{"formula": "Rb4HCl3", "sg": "P4/mmm", "xc": "PET-MAD-S 1.6 (machine-learned potential)", "G_VRH [GPa]": 9.21, "E_Hill [GPa]": 23.01, "C11 [GPa]": 26.98, "C12 [GPa]": 15.00, "C13 [GPa]": 4.09, "C33 [GPa]": 37.00}
{"formula": "LiTaO3", "sg": "R-3c", "xc": "SevenNet-0 (machine-learned potential)", "G_VRH [GPa]": 87.12, "E_Hill [GPa]": 215.9, "C11 [GPa]": 256.1, "C12 [GPa]": 62.93, "C13 [GPa]": 92.09, "C33 [GPa]": 233.1, "experiment": "LiTaO3 (R3c): Young's modulus 200 GPa (approximate value); LiTaO3 (trigonal, R3c): shear modulus 92.02 GPa (298 K, Hill average of single-crystal elastic constants)"}
{"formula": "In3PAs2", "sg": "Imm2, orthorhombic", "xc": "GFN1-xTB (tight binding)", "G_VRH [GPa]": 16.54, "E_Hill [GPa]": 45.28, "Poisson's ratio (Voigt–Reuss–Hill average)": 0.369, "HV (empirical estimate) [GPa]": 2.498, "longitudinal sound velocity vl (polycrystalline) [km/s]": 3.881, "polycrystalline shear wave velocity [km/s]": 1.769}
{"formula": "InGaAl2Se6", "sg": "R3", "xc": "MACE-MPA-0+D3(BJ) (machine-learned potential)", "G_VRH [GPa]": 24.88, "E_Hill [GPa]": 67.05, "C11 [GPa]": 116.3, "C12 [GPa]": 63.91, "C13 [GPa]": 47.04, "C33 [GPa]": 112.5}
{"formula": "CdZn2S3", "sg": "P63mc", "xc": "PET-OMat-S (machine-learned potential)", "G_VRH [GPa]": 26.11, "E_Hill [GPa]": 68.53, "C11 [GPa]": 93.61, "C12 [GPa]": 44.66, "C13 [GPa]": 37.54, "C33 [GPa]": 123.2}
{"formula": "InP", "sg": "P6_3/mmc, hexagonal", "xc": "PET-OMAD-S (machine-learned potential)", "G_VRH [GPa]": 22.77, "E_Hill [GPa]": 62.14, "energy difference ΔE with respect to the zincblende phase [meV per atom]": 245.3, "experiment": "InP (F-43m): shear modulus 34 GPa; InP (zincblende, F-43m): Young's modulus 93.8 GPa (isotropic polycrystal average)"}
{"formula": "Cd2SeTe", "sg": "P3m1", "xc": "LDA", "G_VRH [GPa]": 14.89, "E_Hill [GPa]": 40.59, "C11 [GPa]": 70.15, "C12 [GPa]": 41.29, "C13 [GPa]": 34.87, "C33 [GPa]": 82.28}
{"formula": "GeSSe", "sg": "P3m1, trigonal", "xc": "PET-MAD-S 1.6+D3(BJ) (machine-learned potential)", "G_VRH [GPa]": 19.74, "E_Hill [GPa]": 50.85, "C11 [GPa]": 128.6, "C12 [GPa]": 56.28, "C13 [GPa]": 12.01, "C33 [GPa]": 34.44}
{"formula": "α-quartz SiO2", "xc": "non-SCC DFTB (tight binding)", "G_VRH [GPa]": 35.27, "E_Hill [GPa]": 71.64, "ΔE (vs. P3221 phase) [meV per atom]": 0.00, "Poisson's ratio (Voigt–Reuss–Hill average)": 0.016, "longitudinal sound velocity vl (polycrystalline) [km/s]": 5.147, "polycrystalline shear wave velocity [km/s]": 3.611, "experiment": "shear modulus 44.3 GPa (295 K, Voigt-Reuss-Hill average of measured elastic constants), Young's modulus 76 GPa (quartz, single crystal, whisker, along whisker axis), Poisson's ratio 0.077 (quartz, single crystal, isotropic average), longitudinal speed of sound 6.03 km/s (quartz), transverse speed of sound 4.05 km/s (Voigt-Reuss-Hill average of measured elastic constants)"}
{"formula": "BiAsSe2Te", "sg": "R3m, rhombohedral", "xc": "PET-MAD-S 1.6+D3(BJ) (machine-learned potential)", "G_VRH [GPa]": 20.54, "E_Hill [GPa]": 51.81, "C11 [GPa]": 77.24, "C12 [GPa]": 23.51, "C13 [GPa]": 23.18, "C33 [GPa]": 43.36}
{"formula": "Al5C3As", "sg": "P6_3mc, hexagonal", "xc": "PET-MAD-S 1.6 (machine-learned potential)", "G_VRH [GPa]": 62.66, "E_Hill [GPa]": 160.9, "C11 [GPa]": 198.1, "C12 [GPa]": 90.16, "C13 [GPa]": 62.53, "C33 [GPa]": 299.1}
{"formula": "Cu", "sg": "Fm-3m", "xc": "GFN1-xTB (tight binding)", "G_VRH [GPa]": 18.25, "E_Hill [GPa]": 50.50, "C11 [GPa]": 86.93, "C12 [GPa]": 64.78, "C44 [GPa]": 25.52, "Poisson's ratio (Voigt–Reuss–Hill average)": 0.383, "experiment": "shear modulus 48.3 GPa (293 K, 99.9% purity), Young's modulus 117 GPa (bulk material), C11 168 GPa (single crystal, 300 K), C12 122 GPa (cubic, single crystal, 298 K, adiabatic), C44 75.4 GPa (single crystal, 298 K, adiabatic), Poisson's ratio 0.35 (298 K)"}
{"formula": "TaW2CN2", "sg": "Amm2, orthorhombic", "xc": "PET-OMat-S (machine-learned potential)", "G_VRH [GPa]": 198.5, "E_Hill [GPa]": 501.8, "Poisson's ratio (Voigt–Reuss–Hill average)": 0.264, "longitudinal sound velocity vl (polycrystalline) [km/s]": 6.368, "polycrystalline shear wave velocity [km/s]": 3.605, "Debye temperature derived from elastic moduli [K]": 542.2}
{"formula": "antiperovskite Ca3PbO", "xc": "PBEsol", "remark": "doubtful", "G_VRH [GPa]": 44.11, "E_Hill [GPa]": 105.4, "C11 [GPa]": 102.9, "C12 [GPa]": 34.74, "C44 [GPa]": 52.44, "Poisson's ratio (Voigt–Reuss–Hill average)": 0.194}
{"formula": "YReRu2Si2", "sg": "Cmmm, orthorhombic", "xc": "SevenNet-0 (machine-learned potential)", "G_VRH [GPa]": 49.01, "E_Hill [GPa]": 135.2, "Poisson's ratio (Voigt–Reuss–Hill average)": 0.379, "longitudinal sound velocity vl (polycrystalline) [km/s]": 5.285, "polycrystalline shear wave velocity [km/s]": 2.335, "Debye temperature derived from elastic moduli [K]": 308.7}
{"formula": "SnC7", "sg": "P-43m, cubic", "xc": "PET-OMAD-S+D3(BJ) (machine-learned potential)", "G_VRH [GPa]": 198.4, "E_Hill [GPa]": 483.1, "C11 [GPa]": 472.1, "C12 [GPa]": 191.4, "C44 [GPa]": 250.3, "Poisson's ratio (Voigt–Reuss–Hill average)": 0.217}
{"formula": "K2SbNbO6", "sg": "P4/mmm, tetragonal", "xc": "SevenNet-0 (machine-learned potential)", "G_VRH [GPa]": 107.2, "E_Hill [GPa]": 262.4, "C11 [GPa]": 334.8, "C12 [GPa]": 63.80, "C13 [GPa]": 68.84, "C33 [GPa]": 352.0}
{"formula": "Co2FeMg", "sg": "P4/mmm", "xc": "EAM (force field)", "remark": "doubtful: it relaxed to a cell whose proportions differ from the given one's by over 8%", "G_VRH [GPa]": 36.24, "E_Hill [GPa]": 98.18, "C11 [GPa]": 161.3, "C12 [GPa]": 92.74, "C13 [GPa]": 107.3, "C33 [GPa]": 109.1}
{"formula": "Zn3S2Se", "sg": "I-4m2", "xc": "PBEsol", "G_VRH [GPa]": 32.34, "E_Hill [GPa]": 84.90, "C11 [GPa]": 128.7, "C12 [GPa]": 37.68, "C13 [GPa]": 61.83}
{"formula": "Mg3Fe3As4", "sg": "P-43m", "xc": "PET-OMat-S (machine-learned potential)", "remark": "not the ground state", "G_VRH [GPa]": 26.88, "E_Hill [GPa]": 70.17, "C11 [GPa]": 96.42, "C12 [GPa]": 42.57, "C13 [GPa]": 41.11, "C33 [GPa]": 98.38}
{"formula": "Cr4TiCN4", "sg": "P3m1", "xc": "SevenNet-l3i5 (machine-learned potential)", "G_VRH [GPa]": 144.0, "E_Hill [GPa]": 378.6, "C11 [GPa]": 524.0, "C12 [GPa]": 265.8, "C13 [GPa]": 173.5, "C33 [GPa]": 811.4}